Computed values

| crystal | space group | system | functional | remark | result | lab value |
|---|---|---|---|---|---|---|
| Ce₂ZnZrO₆ | Fm3̄m | - | DFT-r2SCAN | - | largest spin moment on one atom 0.985 μB | - |
| WMo3C4 | Pmm2 | +2.4% biaxial strain in the (001) plane, other dimensions held | DFT-r2SCAN | - | calculated band gap 0.0 eV | - |
| Co | Fm3̄m | - | r2SCAN+rVV10 | - | elastic constant C12 183.1 GPa; elastic constant C44 177.0 GPa; largest spin moment on one atom 1.931 μB | C12 = 160 GPa (298 K), C44 = 92 GPa (298 K); Co (cubic close-packed (fcc), nanocrystalline, Fm-3m): ordered moment = 1.8 μB (film, 21.6 nm, for Co, 300 K, SQUID magnetometry) |
| PtCu₂O₄ | I4₁/a | - | PET-MAD-S 1.6 (machine-learned potential) | without LO-TO splitting | highest zone-center phonon frequency 647 cm⁻¹ | - |
| LiBiV4O12 | P-1 | at 5 GPa | DFT-r2SCAN | - | lattice constant a 4.947 Å; lattice constant b 6.717 Å; lattice constant c 7.029 Å; density 5.012 g/cm³; mean distance to the nearest neighbour 1.770 Å | - |
| Li₄Fe₄As₃Bi | P4mm | spins alternating (100) planes | AM05 | - | calculated band gap 0.0 eV | - |
| BaSrRu₂O₆ | P4/mmm | - | DFT-PBE | - | lattice constant a 4.010 Å; lattice constant c 8.012 Å; density 6.741 g/cm³; mean distance to the nearest neighbour 2.160 Å; shortest distance from Sr to its first shell of neighbours 2.778 Å; longest distance from Sr to its first shell of neighbours 2.836 Å | - |
| FeRu | Pm3̄m | +1% biaxial strain in the (001) plane | DFT-r2SCAN | - | net magnetic moment 0.0 μB per atom | - |
| ZrNbGeSi | R3m | - | DFT-PBE | - | density of states within about 0.2 eV of the Fermi level 0.593 states/eV per atom; mean Fermi velocity 3.552 10⁵ m/s | - |
| Sb₂Ge₃O₉ | - | 2D slab, +1% uniaxial strain in its plane, at right angles to a shortest lattice vector | DFT-r2SCAN | - | electron affinity 2.0 eV | - |
| GeSe2 | - | sheet, +3.2% biaxial strain in its plane | PBE+D3 | - | electron affinity 6.0 eV | - |
| InGa₃N₂As₂ | Pm | -0.5% uniaxial strain along [010] | WC | - | volume 18 Å³ per atom | - |
| Tl2TeCl6 | Fm-3m | at 1 GPa | PET-OMAD-S (machine-learned potential) | - | volume 26 Å³ per atom | Tl2TeCl6 (Fm-3m) at ambient pressure: volume = 28.68 Å³/atom (diffraction) |
| GeSi₄C₅ | I4̄ | - | DFT-PBE | - | volume 11 Å³ per atom | - |
| Ba₃Au₂ | R3̄ | +2% biaxial strain in the (0001) plane | DFT-PBEsol | - | volume 37 Å³ per atom | - |
| TaSnTe₄ | - | 2D slab | DFT-PBEsol | - | formation energy -0.2 eV per atom | - |
| AgBiAsI | R3m | - | MACE-MPA-0+D3(BJ) (machine-learned potential) | - | bulk modulus 39 GPa | - |
| GaAlN₂ | P6̄m2 | - | MACE-MPA-0 (machine-learned potential) | - | volume 11 Å³ per atom | - |
| LiAuTa₂O₆ | R3 | - | SevenNet-l3i5 (machine-learned potential) | - | formation energy -2.2 eV per atom | - |
| Ba₂TiMnSb₄ | I4̄m2 | +1.5% shear strain between [110] and [001] | DFT-PBEsol | doubtful | net magnetic moment 0.4 μB per atom | - |
| GeBiSbSe₄ | I4̄m2 | at 4.5 GPa | PET-OMat-S (machine-learned potential) | - | volume 26 Å³ per atom | - |
| InAl₃N₄ | Cm | +1% uniaxial strain along [001] | PBE+D3(BJ) | doubtful | hole mass (harmonic mean over directions) 0.785 m_e | - |
| Hf3NbO8 | Pm-3m | - | r2SCAN+rVV10 | - | volume 10 Å³ per atom | - |
| TaVSi4 | P6222 | - | PET-OMat-S (machine-learned potential) | - | elastic Debye temperature 584.0 K | - |
| Sr₆Y₂Cr₄O₁₅ | C2 | - | PBE+U | - | lattice constant a 16.75 Å; lattice constant b 5.752 Å; lattice constant c 8.350 Å; β of the conventional cell 90.70 ° | - |
| VMoN₂ | P3̄m1 | - | DFT-PBEsol | - | density 7.958 g/cm³; mean distance to the nearest neighbour 2.081 Å; lattice constant a 2.782 Å; lattice constant c 5.446 Å; mean distance from the V site to its 6 nearest neighbours 2.055 Å | - |
| Al₃GaP₄ | P4̄3m | - | DFT-PBEsol | - | static dielectric constant 11 | - |
| NbSe₂ | - | 2D slab, +2.4% uniaxial strain in its plane, at right angles to a shortest lattice vector, other dimensions held | revPBE | - | work function 5.5 eV | - |
| CaHfLi₂Sn₄ | P4/mmm | on the lattice of CaHfAg2Sn4 | WC | doubtful | density of states within about 0.2 eV of the Fermi level 0.389 states/eV per atom | - |
| cubic antiperovskite Mn₃ZnC | - | no spin | LAK | - | density of states within about 0.4 eV of the Fermi level 1.154 states/eV per atom | - |
| AuCuSn₂ | P3̄1m | - | PET-OMat-S (machine-learned potential) | - | formation energy -0.1 eV per atom | - |
| Sr₂PbTiO₆ | P4/mmm | - | DFT-PBEsol | doubtful | hole mass (harmonic mean over directions) 0.529 m_e | - |